Simulation summary

According to DFT-LDA, Ag3AsO3 [R3c] (+1.5% biaxial strain in the (0001) plane) has an atomic volume of 14 Å³/atom. According to r2SCAN meta-GGA, AgZn2GaO4 [Aem2] has a ΔH_f of -1.4 eV per atom. At the MACE-MPA-0 (machine-learned potential) level, Ru2Ni [No. 62] shows a bulk modulus B_0 of 263 GPa. At the MACE-MPA-0 (machine-learned potential) level, CrPt9Cu2 [No. 123] shows an atomic volume of 15 Å³/atom. According to r²SCAN+rVV10, Hf2ZrCo4Ge2Si2 [No. 71] has a density of electronic states g(E) within roughly 0.4 eV on either side of the Fermi level of 0.597 states/eV per atom. At the PET-OMAD-S+D3(BJ) (machine-learned potential) level, Xe [No. 225] shows an atomic volume of 55 Å³/atom. At the HSE06 hybrid DFT level, MgHg2Zn3Te6 [No. 156] shows an atomic volume of 32 Å³/atom. According to HSE06 hybrid DFT, Cu2Ga2Sn [No. 164] has a minimum optical phonon frequency ω_min at the Γ point (imaginary modes negative) of 62.36 cm-1. At the HSE06 hybrid DFT level, CdSn2O2I2 [No. 12] shows a calculated lowest direct band-gap energy E_dir of 2.526 eV. According to r2SCAN meta-GGA, BaIrSiO6 [No. 149] (sheared by +6.75% between the [0001] and [11-20] axes) has a magnetization M of 0.3 μ_B/atom. According to r2SCAN meta-GGA, Ti2Nb2WRu3 [P4mm] (P4mm order with 33% unlike pairs) has an atomic volume of 15 Å³/atom. At the N12 level, Sc3Ti2N4 [No. 166] shows an atomic volume of 11 Å³/atom. According to PET-OMAD-S (machine-learned potential), Ta6PdAu [No. 123] has a VRH shear modulus G of 55.96 GPa, a VRH-averaged elastic modulus E of 153.3 GPa, a single-crystal elastic constant C11 of 241.3 GPa, a single-crystal elastic constant C12 of 200.3 GPa, a single-crystal elastic constant C13 of 157.4 GPa and a single-crystal elastic constant C33 of 250.6 GPa. At the GGA-PBEsol level, NpNi2Ge2 [P4/mmm] shows a calculated E_gap of 0.0 eV. According to r2SCAN meta-GGA, Ni2CuIn [Pmmn] has a mass density of 9.470 g/cm³, a mean nearest-neighbor separation of 2.529 Å, an a of 4.261 Å, a b of 5.424 Å, a c of 4.489 Å and an avg. NN distance at the In site (12 neighbors) of 2.654 Å. At the GGA-PBEsol level, Sc3VRu4 [No. 166] shows a ΔH_f of -0.5 eV per atom. According to MACE-MPA-0 (machine-learned potential), CdSnCl6 [No. 149] (remark: without LO-TO splitting) has an ω_max(Γ) of 302 cm-1. According to HSE06 hybrid DFT, rutile MoO2 [No. 136] (+1.5% equibiaxial strain in (110), other strain components zero) has a density of electronic states g(E) within roughly 0.2 eV on either side of the Fermi level of 0.081 states/eV per atom, a degree of spin polarisation around E_F of 100 % and a maximum site-projected spin moment of 1.433 μB. According to r²SCAN+SOC, CdCoO2 [No. 123] has a calculated E_gap of 0.0 eV. According to GGA-PBEsol, LuInAl2O6 [P4/mmm] (on the lattice of LuBiAl2O6) has a density of electronic states g(E) within roughly 0.2 eV on either side of the Fermi level of 0.118 states/eV per atom. At the HSE06 hybrid DFT level, ordered Ba0.75Ca0.25Te [No. 123] shows an atomic volume of 41 Å³/atom. At the GGA-PBEsol level, Cr2SnC [No. 160] shows an atomic volume of 12 Å³/atom. According to PET-OMAD-S (machine-learned potential), Ta3NbW2C3 [No. 156] (P3m1 ordering, 12% unlike pairs) has a bulk modulus B_0 of 249 GPa. According to r²SCAN+D3(BJ)-ATM, C8H5ClN4 [P-1] (at 3 GPa) has an atomic volume of 9 Å³/atom. As measured, C8H5ClN4 (P-1) at ambient pressure has a volume of 11.48 Å³/atom (187 K, diffraction). According to r2SCAN meta-GGA, Y3TaSe7 [No. 63] (remark: doubtful) has an orientationally averaged effective hole mass (harmonic average) of 0.706 m0. According to rVV10, PPbF7 [P-1] has a bulk modulus B_0 of 37 GPa. According to GGA-PBEsol, La2Fe2O3S2 [No. 139] ([110] axis strained uniaxially by -2.4%) has a magnetization M of 0.8 μ_B/atom. According to AM05, ordered NbSe0.5S0.5 [No. 8] (-2% equibiaxial strain in (001)) has a density of electronic states g(E) within roughly 0.4 eV on either side of the Fermi level of 0.631 states/eV per atom. At the RPA@r²SCAN level, AgAlS2 [P3m1] shows a ΔH_f of -1.0 eV per atom. At the HSEsol level, CdAsP [C2] shows a calculated E_gap of 0.0 eV. At the rVV10 level, C6H11NSe5 [No. 1] shows a ΔH_f of 0.1 eV per atom. At the GGA-PBEsol level, La4Sn2O [No. 139] (remark: doubtful: the average over energy may be far from the value at the Fermi level itself, and can even change the other way) shows a density of electronic states g(E) within roughly 0.2 eV on either side of the Fermi level of 1.138 states/eV per atom.